First-principles data

HISS+SOC run on CsO3Br in R3m finished: calculated minimum direct band gap = 6.566 eV
HSE06 run on Sr5Bi3 in P63/mcm, potassium-for-strontium substitution (14-fold site), site fraction 1/20 (remark: doubtful: a missing or small moment may come from starting with too little spin, or none) finished: substitutional energy = 0.63 eV
LDA+U run on dittmarite-type KH2MnPO5(100) surface, 8.5 Å thick (remark: not the ground state) finished: net magnetic moment μ = 0.50 μB/atom
HSE06 run on CuFeCoGe2 in P2/c, Au substituting for Cu, 1 in 6 finished: substitutional energy = 0.78 eV
r2SCAN+rVV10 run on In8Bi4SeS3 in C222 finished: average DOS within approximately ±0.4 eV of the Fermi level = 0.293 states/eV per atom
r2SCAN+SOC run on Na6CdGe2(010) surface in C2/m, 5.2 Å thick finished: E_surf = 0.34 J/m2
TPSS run on BeHgZnTe3 in Imm2 (remark: doubtful: it includes the strain energy of another functional's geometry) finished: enthalpy of formation = -0.25 eV/atom
MACE-MPA-0 (machine-learned potential) run on Ag3PtCu2Al10 in Amm2 finished: enthalpy of formation = -0.13 eV/atom
r2SCAN run on Ba3Ru2NiO9 in P-3m1, rhenium-for-ruthenium substitution, site fraction 1/4 (remark: not the ground state; doubtful) finished: substitutional energy = -2.57 eV
PBEsol run on Ru3PtPd2Si3 in Pm, neutral Ru vacancy (next to 3 Pd, 2 Pt, 3 Ru and 5 Si), 36-atom cell finished: average DOS within approximately ±0.4 eV of the Fermi level = 0.660 states/eV per atom
r2SCAN run on TiTaMoIr in F-43m finished: calculated energy gap = 0.00 eV
r2SCAN run on AgBi2O3F in P21/m, neutral oxygen vacancy (next to 3 Bi), 28-atom cell, chemical potentials of the pure elements finished: ΔE_f = 3.45 eV
r2SCAN run on HfIr2Zn(110) surface in Fm-3m, 6.6 Å thick finished: vacuum work function = 4.58 eV
r2SCAN+SOC run on CaPd2Ga3 in P6/mmm, yttrium-for-calcium substitution, site fraction 1/6 finished: average DOS within approximately ±0.4 eV of the Fermi level = 0.404 states/eV per atom
r2SCAN run on CaPtAl4 in P21/m, indium-for-aluminum substitution (4-fold site), site fraction 1/16 finished: average DOS within approximately ±0.4 eV of the Fermi level = 0.300 states/eV per atom
PET-OMat-S (machine-learned potential) run on Fe2Co5Pt in R3m finished: bulk modulus B = 184 GPa
r2SCAN+rVV10 run on TiNi6Zn in P4/mmm, neutral Ti vacancy, 32-atom cell finished: average DOS within approximately ±0.4 eV of the Fermi level = 0.705 states/eV per atom, spin polarization near the Fermi level = -56.93 %, net μ_spin per cell = 8.391 μB, maximum atom-resolved spin moment = 0.517 μB
TASK run on Mg3BN3 (magnesium boronitride) in P4/mmm, germanium-for-boron substitution, site fraction 1/8 finished: maximum atom-resolved spin moment = 0.127 μB
PBEsol run on TiRh2 in Pnma, (001) surface, 15.6 Å film finished: vacuum work function = 4.43 eV
PBEsol run on β-diboron trioxide(010) surface in Cmc21, 4.6 Å thick finished: mean nearest-neighbour (NN) spacing = 1.376 Å, height difference between the highest and lowest nuclei in the film = 3.296 Å, smallest interatomic separation = 1.342 Å
r2SCAN run on Fe3Co3Ni4 in P3m1, copper-for-nickel substitution (next to 3 Fe and 9 Ni), 25% Cu doping finished: average DOS within approximately ±0.4 eV of the Fermi level = 0.778 states/eV per atom, spin polarization near the Fermi level = -65.48 %, net μ_spin per cell = 15.13 μB, maximum atom-resolved spin moment = 2.725 μB
SevenNet-0 (machine-learned potential) run on SrCa2Al in P4mm finished: bulk modulus B = 20 GPa
r2SCAN run on caesium silver bismuth chloride double perovskite finished: unit cell dimension a = 10.80 Å; vs observed: a = 10.793 Å (cubic double perovskite, single crystal, 298 K, single-crystal X-ray diffraction)
SevenNet-l3i5 (machine-learned potential) run on Ca4Cu in Pm-3m, neutral calcium vacancy (12-fold site), Cu-rich case, periodic cell with 40 atoms finished: ΔE_f = 0.53 eV